Ga2 Lu1 Pd1 (space group Cmcm, no. 63) | DFT (PBEsol) | ρ(300 K) 21.0 μΩ·cm
Ge1 Hg1 Se4 Tl2 (space group I-42m, no. 121) | r2SCAN, of the electrons alone | n_max − n_min 0.200 | index of refraction 3.032
RaB2C2 (space group I4/mcm) | HSE06 hybrid DFT | calculated minimum direct band gap 0.90 eV
As2 O6 Pb1 (space group P-31m, no. 162) | r2SCAN meta-GGA | static εr 18.5
PtCdSn (space group F-43m) | r2SCAN+rVV10, for the best-conducting or the mean polarisation (remark: above a zero of ε1 at 2.60 eV that is too damped to count) | lowest plasmon energy (best-conducting or mean polarization) 12.92 eV
Ir1 P1 Sr1 (space group P213, no. 198) | r2SCAN meta-GGA | density 8.10 g cm⁻³ | formation energy with respect to competing phases -147 meV per atom | cohesive energy per atom 5.23 eV/atom | total density of states (TDOS) at EF 0.21 per eV per atom
Br1 F1 Ga1 (space group P21/c, no. 14) | r2SCAN+rVV10 | V/N 24.0 A^3/atom
F5 Li2 Mo1 (space group C2/m, no. 12) | r2SCAN+U | density 3.59 g cm⁻³ | formation energy with respect to competing phases 82 meV per atom
Cu2 Li1 P2 (space group I4/mmm, no. 139) | DFT (PBEsol) | ρ(300 K) 9.9 μΩ·cm
As1 F6 Na1 (space group I4/m, no. 87) | r2SCAN meta-GGA | formation energy per atom -2.55 eV/atom
F6 Rb2 Ti1 (space group P-3m1, no. 164) | r2SCAN meta-GGA | V/N 16.0 A^3/atom
As2 Mg1 Mn2 (space group P-3m1, no. 164) | r2SCAN meta-GGA | max. atomic moment 4.00 μ_B
B1 Ir1 (space group P-6m2, no. 187) | r2SCAN+rVV10 | density 15.77 g cm⁻³ | formation energy with respect to competing phases 30 meV per atom | cohesive energy per atom 7.15 eV/atom | total density of states (TDOS) at EF 0.41 per eV per atom
As1 K1 Sn1 (space group P63mc, no. 186) | r2SCAN+rVV10 | electron DOS mass 0.12 mₑ | electron effective mass in the lightest direction 0.11 mₑ | heaviest principal electron mass 0.17 mₑ | vertical energy gap from the conduction band edge to the next band up 0.68 eV | DOS effective mass md* for holes 1.24 mₑ | hole effective mass in the lightest direction 0.16 mₑ
Li5 O5 Sb1 (space group C2/m, no. 12) | r2SCAN, averaged at 300 K | avg. mh* 1.88 mₑ
cubic SrVO3 | r2SCAN meta-GGA | V/N 11.3 A^3/atom [experiment: volume = 11.35 Å³/atom (diffraction)]
Ba8 Pd3 (space group R-3, no. 148) | r2SCAN meta-GGA | width of the spectral range with hyperbolic behavior 0.00 eV | C* value in CIELAB colour space 6 | L* colour parameter 71 | CIE a* 0.00 | b* value 6 | minimum plasma frequency over polarization directions 1.15 eV
C2 O4 Ta1 (space group Cm, no. 8) | r2SCAN+rVV10 | magnetic moment 0.00 μB per atom
Ga1 Hf3 Sc4 (space group P-6m2, no. 187) | a learned potential, at 300 K with vibrations, on a structure that the potential relaxed and DFT didn't | vibrationally corrected equilibrium volume at 300 K (machine learning interatomic potential) 22.11 A^3/atom
Au1 H2 Li1 O2 (space group Pccm, no. 49) | r2SCAN, of the electrons alone | n_max − n_min 0.510 | index of refraction 2.031
Al1 F3 (space group P6/mmm, no. 191) | r2SCAN+rVV10 | lowest zone-center optical phonon frequency 148 cm⁻¹ | top of the phonon spectrum at Γ with the LO–TO correction applied 813 cm⁻¹
M′-type SmTaO4 | r2SCAN meta-GGA | V/N 12.8 A^3/atom
Al1 Ga1 P2 (space group R3m, no. 160) | r2SCAN with independent particles and HSE06's gap, where absorption reaches 1 per μm (remark: by direct transitions alone, 0.57 eV above the indirect gap) | photon energy at α = 1 × 10⁴ cm⁻¹ 2.82 eV
H2 Sn1 Ta3 (space group P42/mmc, no. 131) | r2SCAN meta-GGA | highest Γ-point phonon frequency without LO–TO splitting 1595 cm⁻¹ | lowest optical phonon frequency 70 cm⁻¹ | H vibrational wavenumber (in phase with its own images) 1315 cm⁻¹